First-principles data

Within PBE, CdZnTe2 [P3m1] is found to have a volume of 33 Å³/atom.

Within PET-MAD-S 1.6 (machine-learned potential), Au4Ga4Se6TeS [Amm2] is found to have a volume of 36 Å³/atom.

Within PBEsol, RuAgCu [Imm2] (at 3 GPa) is found to have a volume of 14 Å³/atom.

BiScO3 [R-3c] was studied in r2SCAN, where its volume equals 13 Å³/atom. When BiScO3 (C2) is measured, the volume is 13.73 Å³/atom (diffraction).

Within MACE-MPA-0 (machine-learned potential), Hf4CrN5 [I4/m] (-3% biaxial strain in the (001) plane) is found to have a volume of 11 Å³/atom.

Within PBE, Mg3ZnF8 [Pmmm] is found to have a volume of 12 Å³/atom.

Within PBE, LiTi3O4 [Cmmm] (at 15 GPa) is found to have a volume of 9 Å³/atom.

Ba2SnTiO6 [Amm2] (+3% uniaxial strain along [010]) was studied in rigid-ion Morse (force field) (remark: doubtful), where its volume equals 14 Å³/atom.

LiNb2AgO6 [R32] (+1% uniaxial strain along [0001]) was studied in PET-OMat-S (machine-learned potential), where its volume equals 12 Å³/atom.

GaAlN2 [P3m1] was studied in PET-OMAD-S (machine-learned potential), where its volume equals 11 Å³/atom.

TaNbCo4 [R-3m] (-3% uniaxial strain along [1-100]) was studied in PBEsol, where its volume equals 12 Å³/atom.

AlBNP [P3m1] (-3% biaxial strain in the (0001) plane) was studied in r2SCAN, where its volume equals 11 Å³/atom.

Within PBE+D3(BJ), Bi4Sb2Te9 [C2/m] is found to have a volume of 33 Å³/atom.

Within PBEsol, W2Cr [P-3m1] is found to have a volume of 15 Å³/atom.

SnGe7 [P3m1] was studied in PBEsol, where its volume equals 24 Å³/atom.

Within PBE, SnZnSSe [P3m1] is found to have a volume of 29 Å³/atom.

Within PBEsol, niccolite (NiAs) is found to have a volume of 14 Å³/atom. Experimentally, it has a volume of 14.07 Å³/atom (diffraction).

Within PET-OMat-S (machine-learned potential), berlinite (AlPO4) [P3121] (at 5 GPa) is found to have a volume of 12 Å³/atom. In the lab, AlPO4 (P3121) at ambient pressure shows a volume of 12.89 Å³/atom (diffraction).

Within MACE-MPA-0 (machine-learned potential), SrAg2 [Fd-3m] is found to have a volume of 25 Å³/atom. Experiment gives SrAg2 (Imma) a volume of 25.57 Å³/atom (diffraction).

Mo (at 2 GPa) was studied in PET-OMat-S (machine-learned potential), where its volume equals 16 Å³/atom. In the lab, Mo (Im-3m) at ambient pressure shows a volume of 15.58 Å³/atom (diffraction).

GaInN2 [P3m1] was studied in LDA, where its volume equals 13 Å³/atom.

SnSi3C4 [P-43m] (at 8 GPa) was studied in r2SCAN, where its volume equals 11 Å³/atom.

AgInAsI [R3m] (-3% biaxial strain in the (11-20) plane) was studied in LDA, where its volume equals 29 Å³/atom.

Within r2SCAN+rVV10, monoclinic AlNbO4 (-4.5% biaxial strain in the (001) plane) is found to have a volume of 11 Å³/atom.

TaCrN2 [P-6m2] was studied in PET-OMat-S (machine-learned potential) (remark: not the ground state), where its volume equals 10 Å³/atom.

MgZnO2 [P3m1] was studied in MACE-MPA-0 (machine-learned potential), where its volume equals 12 Å³/atom.

Within r2SCAN+rVV10, K2PbSnCl6 [P4/mmm] is found to have a volume of 34 Å³/atom.

Within PBE, B2 TiAl [Pm-3m] is found to have a volume of 16 Å³/atom.

Within PBE, ZrHfSiGe [Pmm2] is found to have a volume of 19 Å³/atom.

BaPbTi2O6 [P4mm] was studied in SevenNet-0+D3(BJ) (machine-learned potential), where its volume equals 13 Å³/atom.

Na2H2SbI [Pm] was studied in PBE, where its volume equals 24 Å³/atom.

Within r2SCAN, VPt2Si3 [Pmc21] (+1.2% biaxial strain in the (001) plane) is found to have a volume of 15 Å³/atom.